compound; symmetry; case; observed; theory; remark; result
PbO2; Pnma; -; -; WC; -; density of states within about 0.4 eV of the Fermi level 0.567 states/eV per atom
tetragonal CuRu4Nb3; I4/mmm; -; -; PET-OMat-S (machine-learned potential); -; bulk modulus 217 GPa
trigonal In3Ni2Ag4Au3; P3m1; -; -; DFT-r2SCAN; -; energy of formation 0.08 eV/atom
tetragonal Cd2ZnFe3; P4/mmm; -; -; SevenNet-l3i5 (machine-learned potential); without LO-TO splitting; top optical phonon 245 cm-1
tetragonal PbNaSeF; P4/nmm; -; -; DFT-PBEsol; without LO-TO splitting; top optical phonon 285 cm-1
monoclinic XeC2O4F2; C2/m; 1.5 GPa; -; PET-OMat-S+D3(BJ) (machine-learned potential); -; volume 16.2 Å³/atom
trigonal InCrO4; P-3m1; -; -; PET-OMat-S (machine-learned potential); -; volume 17.3 Å³/atom
monoclinic Rb4TeSSe4; Cm; -; -; SCAN+rVV10; -; volume 33.7 Å³/atom
orthorhombic BiLa4Mg4As3O2; Amm2; at the lattice parameters of Mg4La4BiSb3O2; -; DFT-HSE06; -; density of states within about 0.4 eV of the Fermi level 0.386 states/eV per atom
Au6Al; R-3; at 10 GPa; -; DFT-r2SCAN; -; theoretical band gap 0.00 eV
trigonal Pd3Hf2Si4; P-3m1; -; -; N12; -; energy of formation -0.31 eV/atom
orthorhombic Pd4Au; Immm; -; -; EAM (force field); -; "shear modulus (Hill average) 41.96 GPa; Young's modulus (Hill average) 117.0 GPa; energy relative to the I4/mmm structure -3.70 meV/atom; Poisson's ratio (Hill average) 0.394; longitudinal speed of sound in a polycrystal 4.192 km/s; transverse speed of sound in a polycrystal 1.754 km/s"
MgLuCu2; P4/mmm; -; -; DFT-PBEsol; -; "longitudinal speed of sound in a polycrystal 4.013 km/s; transverse speed of sound in a polycrystal 2.215 km/s; elastic Debye temperature 285.8 K"
monoclinic BiAgCa2Te4; P2/m; -; -; DFT-PBEsol; -; energy of formation -0.78 eV/atom
MgPbSSe; R3m; -1.2% uniaxial strain along [0001]; -; DFT (LDA); -; "energy relative to the unstrained cell 0.773 meV/atom; uniaxial stress, positive in tension -0.913 GPa"
hexagonal InFe3; P63/mmc; -; -; DFT-r2SCAN; -; energy of formation 0.09 eV/atom
tetragonal CoLiRbSe2; I-4m2; at the lattice parameters of RbLiCdSe2; -; DFT (LDA); -; net moment 0.58 μB/atom
trigonal Bi2MgO6; P-31m; -; -; DFT-PBEsol; -; "shear modulus (Hill average) 47.12 GPa; Young's modulus (Hill average) 122.8 GPa; elastic constant C11 214.2 GPa; elastic constant C12 114.5 GPa; elastic constant C13 61.92 GPa"
cubic HgCdBe6Se8; F-43m; -; -; DFT-HSE06; -; volume 19.8 Å³/atom
Zn3HgSe4; Pmm2; Pm order; -; DFT-HSE06; -; "lattice constant a 4.100 Å; lattice constant b 8.228 Å; lattice constant c 5.828 Å; density 6.020 g/cm³; mean distance to the nearest neighbour 2.492 Å"
triclinic C6H2B2F2Se4; P-1; -; -; rVV10; -; "shear modulus (Hill average) 5.52 GPa; Young's modulus (Hill average) 14.51 GPa; Poisson's ratio (Hill average) 0.315"
LiScTaCoCu2Al3; Pm; -1.6% biaxial strain in the (001) plane; -; DFT-r2SCAN; -; theoretical band gap 0.00 eV
NaH2I; P21/m; -; -; r2SCAN+D3(BJ); -; mean electron mass 0.54 m_e
hexagonal InSr; P63/mmc; -; -; DFT-r2SCAN; -; energy of formation -0.40 eV/atom
orthorhombic IrYGe2; Cmcm; -; -; DFT-r2SCAN; -; volume 19.3 Å³/atom
BaFeMnP2; I-4m2; -; -; DFT-PBEsol; -; net moment 0.22 μB/atom
Cs2AgBiBr6; Fm-3m; +3% biaxial strain in the (111) plane; unstrained Cs2AgBiBr6 (cubic double perovskite, Fm-3m): a = 11.25 Å (powder X-ray diffraction); DFT-PBEsol; -; "lattice constant a 11.29 Å; density 4.918 g/cm³; mean distance to the nearest neighbour 3.016 Å; shortest distance from Br to its first shell of neighbours 2.786 Å; longest distance from Br to its first shell of neighbours 2.858 Å; strain normal to the (111) plane -3.446 %"
triclinic C16H22O8; P-1; 2 GPa; -; evGW@r2SCAN; -; theoretical smallest direct gap 6.039 eV
monoclinic RuNbTa2Zr2; C2/m; -; -; BLYP; doubtful: it includes the strain energy of another functional's geometry; energy of formation -0.24 eV/atom
cubic TaRb3Te4; I-43m; -; -; PET-OMat-S (machine-learned potential); -; volume 45.1 Å³/atom
NbW3S3Se5; P3m1; -; -; TPSS; doubtful: it includes the strain energy of another functional's geometry; energy of formation -0.69 eV/atom
rhombohedral ZrTiCN; R3m; ε_[1-100] = -2.4%, uniaxial; -; PBEsol+DMFT; -; "largest lasting moment of a d shell in the paramagnet 0.070 μB; largest instantaneous moment of a d shell 1.470 μB; mass enhancement of the quasiparticles 1.075"